PBEsol predicts that Al3GaO4 (C2) has a bulk modulus B of 100 GPa.
PBEsol gives Pt2Pd3Cu (P4/mmm) a bulk modulus B of 225 GPa.
r²SCAN gives Cd3Se2S (F222) a bulk modulus B of 55 GPa.
PBEsol gives YMnSiN (P4/nmm) a bulk modulus B of 163 GPa.
MACE-MPA-0 (machine-learned potential) predicts that Mn2Co3Al (Cmmm) has a bulk modulus B of 171 GPa.
HSE06 gives Ti2Co3Ir3 (R-3m) a bulk modulus B of 281 GPa.
r²SCAN predicts that SrInSnH (P3m1) has a bulk modulus B of 39 GPa.
MACE-MPA-0 (machine-learned potential) gives Ni4Pd2InSn (Amm2) a bulk modulus B of 142 GPa.
Stillinger-Weber (force field) predicts that Cd2Hg3Se2TeS2 (Pm) has a bulk modulus B of 54 GPa.
N12 gives Au2AsPO8 (C2) (remark: doubtful: it relaxed to a cell whose proportions differ from the given one's by over 8%) a bulk modulus B of 27 GPa.
PBEsol gives Zr2CoNi (P2_1/m) a bulk modulus B of 154 GPa.
vdW-DF2 gives K2LiAgSe2 (P-4m2) a bulk modulus B of 26 GPa.
SevenNet-0 (machine-learned potential) gives Sr3Ti2O6 (I4/mmm) a bulk modulus B of 109 GPa.
r²SCAN predicts that GeC3 (P-4m2) has a bulk modulus B of 265 GPa.
PET-OMAD-S (machine-learned potential) predicts that HfTiAg2 (P4mm) has a bulk modulus B of 122 GPa.
PET-MAD-S 1.6 (machine-learned potential) gives Al4Sb3P (P-43m) a bulk modulus B of 56 GPa.
MACE-MPA-0 (machine-learned potential) predicts that Fe4Co3NiPt4 (Imm2) has a bulk modulus B of 211 GPa.
MACE-MPA-0 (machine-learned potential) predicts that Fe3Co2 (I4/mmm) has a bulk modulus B of 213 GPa.
SevenNet-0 (machine-learned potential) gives W2Co3Cu3 (R32) a bulk modulus B of 192 GPa.
Stillinger-Weber (force field) gives Hg3SSe2 (Cmc2_1) a bulk modulus B of 57 GPa.
PBEsol gives ScIrGa2 (Cmcm) a bulk modulus B of 131 GPa.
PBEsol predicts that In5P4As (I-4) has a bulk modulus B of 66 GPa.
PBEsol predicts that V8AlGe2 (C2/m) has a bulk modulus B of 186 GPa.
MEAM (force field) gives Co4Cu (R-3m) a bulk modulus B of 194 GPa.
SevenNet-0 (machine-learned potential) predicts that Rb3CrH6 (Fm-3m) has a bulk modulus B of 18 GPa.
PBEsol gives Cu3AlGa2Te6 (P31m) a bulk modulus B of 54 GPa.
PBEsol gives CsK3Na4Se2Te2 (I4mm) a bulk modulus B of 19 GPa.
PET-MAD-S 1.6 (machine-learned potential) gives Ba3Sr3BiSb2Cl3 (Cm) a bulk modulus B of 22 GPa.
rigid-ion Morse (force field) gives zinc metasilicate ilmenite a bulk modulus B of 199 GPa. As measured, it has a bulk modulus of 216 GPa (powder, static compression to 12 GPa).
PET-OMat-S (machine-learned potential) gives Co4NiCu2 (C2/m) a bulk modulus B of 176 GPa.
MACE-MPA-0+D3(BJ) (machine-learned potential) predicts that Cd5ZnS5Se (Cm) has a bulk modulus B of 57 GPa.
PBEsol gives Pt6Zn2PbSb3 (Pm) a bulk modulus B of 129 GPa.